First-principles data

According to rev-vdW-DF2, an arsenic-for-tellurium substitution (site 1 of 3) in MoWSTe$_3$ in P3m1 (substituted fraction x = 1/12) has a length of lattice vector a of 3.420 Å, a lattice parameter c of 13.55 Å, a mean dopant-site bond length (CN = 3) of 2.541 Å and a ΔV$_{atom}$/V$_{atom}$ of -1.751 %.
According to PBEsol+D3(BJ), the (10-10) surface of AlCd in R-3m (slab thickness = 3.4 Å) (remark: doubtful: it includes the strain energy of another functional's geometry) has a surface energy of 1.08 J m-2.
At the LDA level, Ru3IrO8 in P2/m shows an electronic DOS in a window of about ±0.4 eV centered on the Fermi energy of 0.593 states/eV per atom.
According to GGA-PBE, a nitrogen-for-sulfur substitution in SnCs$_4$S$_4$ in P-43m (substituted fraction x = 1/16) has a net spin magnetization integrated over the cell of 1 μB and a maximum site-projected spin moment of 0.576 μB.
At the LDA level, ordered In$_{0.5}$Al$_{0.5}$N in Pmc2$_1$ shows a V/N of 12.5 Å³ per atom.
At the r²SCAN level, an antimony-for-selenium substitution in PtSe in P4$_2$/mmc (substituted fraction x = 1/16) shows a length of lattice vector a of 3.674 Å, a lattice parameter c of 6.493 Å, a mean dopant-site bond length (CN = 4) of 2.533 Å and a ΔV$_{atom}$/V$_{atom}$ of 1.238 %.
At the GGA-PBE level, MgSiO3 in R32 shows a length of lattice vector a of 4.895 Å and a lattice parameter c of 12.90 Å.
At the GGA-PBEsol level, a cadmium-for-aluminum substitution in AlIn$_5$P$_5$As in P3m1 (substituted fraction x = 1/4) shows a ΔE$_{sub}$ of 1.36 eV.
According to GGA-PBEsol, the (10-10) surface of wurtzite AlN in P63mc (10.8 Å film) has an ionization energy of 5.72 eV. Experiment gives AlN (P63mc) an ionisation energy of 9.5 eV (air-exposed epitaxial film, unchanged after sputter and anneal, synchrotron ARUPS).
At the GGA-PBEsol level, the (1 0 0) surface of Co$_2$RuV$_3$Si$_3$ in Imm2 (slab thickness = 7.7 Å) shows an electronic DOS in a window of about ±0.2 eV centered on the Fermi energy of 0.858 states/eV per atom.
At the LAK level, Al3P2As in Cm (remark: doubtful) shows an electron effective mass m* of 0.34 mₑ.
At the GGA-PBEsol level, MoZrN$_2$ in P-6m2 shows an electronic DOS in a window of about ±0.4 eV centered on the Fermi energy of 0.411 states/eV per atom.
According to LDA, the (0 1 0) surface of Al$_2$CuAg$_2$ in Immm (slab thickness = 7.8 Å) has an electronic DOS in a window of about ±0.2 eV centered on the Fermi energy of 0.410 states/eV per atom.
At the MACE-MPA-0 (machine-learned potential) level, an aluminum-for-silicon substitution (site 2 of 2) in y-yttrium disilicate (substituted fraction x = 1/8) shows a ΔE$_{sub}$ of 1.38 eV.
According to LDA, a neutral nitrogen monovacancy (next to 1 Ge and 2 Si) in ordered Ge$_{0.5}$Si$_{2.5}$N$_4$ in I-4 (28-atom supercell, referenced to the pure elements) (remark: doubtful: it includes the strain energy of another functional's geometry) has a ΔE$_f$ of 5.00 eV.
According to HSE, the (1 0 0) surface of ordered Zr$_{0.5}$Ti$_{0.5}$O$_2$ in I-4m2 (slab thickness = 7.8 Å) has a calculated lowest direct bandgap of 4.762 eV. Measurements on bulk Zr0.5Ti0.5O2 (alloy, Pbcn) find a band gap of 3.65 eV (diffuse reflectance at room temperature).
According to WC, a phosphorus-for-nitrogen substitution (next to 2 Hf and 4 Ti) in ordered Hf$_{0.5}$Ti$_{0.5}$N in P4/mmm (with 25% phosphorus) has an electronic DOS in a window of about ±0.4 eV centered on the Fermi energy of 0.489 states/eV per atom.
At the GGA-PBEsol level, the (1 1 0) surface of fluorite-type platinum dialuminide in Fm-3m (slab thickness = 8.3 Å) shows a vacuum work function of 4.54 eV.
At the GGA-PBE level, Mn3Co3Ge2 in Amm2 shows an electronic DOS in a window of about ±0.4 eV centered on the Fermi energy of 1.135 states/eV per atom, a near-E$_F$ spin polarization of -15.23 % and a maximum site-projected spin moment of 1.957 μB.
At the GGA-PBEsol level, the (1 1 0) surface of NiLuP in F-43m (slab thickness = 10.2 Å) shows a vacuum work function of 3.55 eV.
At the r²SCAN level, a neutral Rh-on-Ti antisite in TiRh3 in Pm-3m (32-atom cell) shows a mean outward NN displacement Δr around the defect of -0.019 Å and a maximum host-atom displacement of 0.019 Å.
According to r²SCAN, a zirconium-for-lithium substitution in B2 HgLi (substituted fraction x = 1/16) has an electronic DOS in a window of about ±0.4 eV centered on the Fermi energy of 0.373 states/eV per atom.
At the LAK level, Ga$_3$SbS$_4$ in I4/mmm shows an electronic DOS in a window of about ±0.4 eV centered on the Fermi energy of 0.358 states/eV per atom.
According to GGA-PBEsol, ordered Cs$_{0.5}$K$_{0.5}$Br in R-3m has a hole effective mass m$_h$* harmonically averaged over directions of 1.441 mₑ.
At the GGA-PBEsol level, SnPbGeSiO8 in Pmmm shows an average distance d$_{avg}$ from Pb to the 6 nearest atoms of 2.101 Å.
At the PBE+D3(BJ) level, Si substituting for In in InGa3Te2Se2 in P3m1 (1 in 4) shows a calculated highest occupied to lowest unoccupied eigenvalue gap of 0.000 eV.
According to GGA-PBE, the (11-20) surface of NbZrHfN$_3$ in P3m1 (slab thickness = 8.0 Å) has an electronic DOS in a window of about ±0.2 eV centered on the Fermi energy of 0.497 states/eV per atom.
According to HSE06@PBE, the (100) surface of Ga2AlAs3 in Imm2 (6.0 Å film) has an E$_{vac}$ − E$_{CBM}$ of 4.67 eV.
According to PET-MAD-S 1.6 (machine-learned potential), a neutral N vacancy in WN in P63mc (36-atom cell, N-rich) has a ΔE$_f$ of 1.75 eV.
At the GGA-PBEsol level, Ca$_3$NP in Pm-3m shows a length of lattice vector a of 4.673 Å, a crystal density of 2.689 g/cm3, a ⟨d$_{NN}$⟩ of 2.530 Å and an average distance d$_{avg}$ from P to the 12 nearest atoms of 3.304 Å. Experiment gives it a = 4.73 Å (diffraction).
At the GGA-PBE level, the (0 0 1) surface of anatase hafnium oxide in I4$_1$/amd (slab thickness = 7.9 Å) shows a surface energy of 1.22 J m-2.
At the GGA-PBEsol level, hafnium nitride in P6$_3$/mmc (at a (0001) biaxial strain of +1%) shows an electronic DOS in a window of about ±0.4 eV centered on the Fermi energy of 0.233 states/eV per atom.